CoRu [P4/mmm], (110) surface, 3.6 Å film
functional: DFT-PBE
remark: doubtful: it includes the strain energy of another functional's geometry
surface energy: 2.89 J/m²

Ni₈Mg₃MnSn₄ [Pm3̄m, No. 221]
functional: DFT-PBE
energy of formation: -0.26 eV per atom

WNbTe₄, freestanding sheet
functional: r2SCAN+D3(BJ)
work function: 5.08 eV

KSn₂Br₅ [I4/mcm, No. 140]
functional: HSE06@PBE
computed widest gap near the Fermi level: 3.243 eV
computed gap between filled and empty levels: 3.243 eV

palladium (Pd)
functional: WC
volume: 14.7 Å³ per atom
expt.: volume 14.71 Å³/atom (diffraction)

Zr3TiC4 [Pm-3m], neutral C vacancy (next to 6 Zr), 32-atom cell
functional: rSCAN
density of states within about 0.4 eV of the Fermi level: 0.187 states/eV per atom

ordered MoS₀.₇₅Se₁.₂₅ [P3m1, No. 156], neutral sulfur-site vacancy (V_{S}) (site 1 of 3), 36-atom supercell, referenced to the pure elements
functional: DFT (LDA)
remark: doubtful: it includes the strain energy of another functional's geometry
defect formation energy: 4.02 eV

Au2AgSn [Cmcm]
functional: PET-OMAD-S (machine-learned potential)
remark: without LO-TO splitting
top optical phonon: 155 cm⁻¹

CrTiHfN3 [I4mm], (110) surface, 8.6 Å film
functional: DFT (LDA)
net moment: 0.43 μB per atom

macedonite (lead titanium oxide), neutral lead-site vacancy (V_{Pb}), 30-atom supercell, referenced to the pure elements
functional: MS2
remark: doubtful: it includes the strain energy of another functional's geometry
defect formation energy: 4.02 eV

ordered AlP₀.₂As₀.₈ [R3m, No. 160], (112̄0) face, 8.0-Å-thick slab
functional: DFT-r2SCAN
remark: doubtful: it includes the strain energy of another functional's geometry
surface energy: 0.87 J/m²

Ti2MnCo [P4/mmm]
functional: MACE-MPA-0 (machine-learned potential)
remark: without LO-TO splitting
top optical phonon: 318 cm⁻¹

InGa₂Al₃N₆ [Cm, No. 8]
functional: HSE06@PBE
computed widest gap near the Fermi level: 3.193 eV
computed gap between filled and empty levels: 3.193 eV

MgCd3O4 [Pm-3m]
functional: PBE+D3
volume: 12.8 Å³ per atom

TiSnSe₄ [C2/m, No. 12]
functional: r2SCAN+rVV10
remark: doubtful: it includes the strain energy of another functional's geometry
energy of formation: -0.80 eV per atom

Ga3AlO6 [R3], Ge substituting for Ga (site 1 of 3), 1 in 12
functional: DFT-PBE
substitution energy: 2.54 eV

TiB [Pnma], (001) surface, 4.6 Å film
functional: DFT (LDA)
density of states within about 0.2 eV of the Fermi level: 1.062 states/eV per atom

MnFeCo [Fmm2, No. 42], (100) face, 4.1-Å-thick slab
functional: DFT-PBEsol
mean distance to the nearest neighbour: 2.365 Å
distance between the film's outermost nuclei: 2.911 Å
shortest distance between two atoms: 2.328 Å

Sn3SiGe4 [R3]
functional: DFT-PBE
computed band gap: 0.00 eV

Ag₃Sn [R3̄m, No. 166]
functional: PET-MAD-S 1.6 (machine-learned potential)
highest zone-centre vibration of the computed cell: 140.3 cm⁻¹

NaBi, (110)-oriented slab, roughly 7 Å in thickness, corresponding to a {100} face of the cubic parent
functional: DFT (LDA)
work function: 4.01 eV

cubic lithium sulphide
functional: DFT-r2SCAN
lattice constant a: 5.691 Å
expt.: a = 5.71 Å (fluorite, X-ray diffraction)

Al4PAs3 [Pmm2], neutral P vacancy, 32-atom cell, from the pure elements
functional: DFT-PBE
defect formation energy: 4.28 eV

Pb₂SO, freestanding sheet
functional: DFT-PBE
remark: doubtful: the cell and its end members may not have kept one structure
energy of mixing from PbO and PbS as such sheets: 259.7 meV/atom

lithium zinc germanate (Li₂ZnGeO₄) [C2/m, No. 12], (010) face, 7.3-Å-thick slab
functional: rigid-ion Morse (force field)
surface energy: 1.79 J/m²

PdPt₃Ge₂Si₂ [Pm, No. 6]
functional: PET-OMat-S (machine-learned potential)
volume: 16.0 Å³ per atom

cadmium metastannate (CdSnO₃) [Pnma, No. 62], (001) face, 11.1-Å-thick slab
functional: DFT-PBE
ionization potential: 6.61 eV

Mg2Cu3Ag [R-3m]
functional: WC
energy of formation: -0.11 eV per atom

HfZr₂N₃ [P3̄m1, No. 164], (101̄0) face, 5.5-Å-thick slab
functional: DFT-PBEsol
work function: 3.81 eV

W₂Ti₂C₃Si [P3̄m1, No. 164], substitutional niobium on the tungsten site (Nb_{W}) (3-fold site), 25% Nb doping
functional: DFT-r2SCAN
lattice constant a: 3.081 Å
lattice constant c: 22.68 Å
mean distance from the doped site to its 3 nearest neighbours: 2.180 Å
change in volume per atom: 1.291 %

InAlO₃ [R3c, No. 161], (112̄0) face, 10.3-Å-thick slab
functional: vdW-DF
ionization potential: 6.70 eV

CsLi₂Cl₃ [Cmcm, No. 63], (110) face, 21.9-Å-thick slab
functional: DFT-PBEsol
surface energy: 0.09 J/m²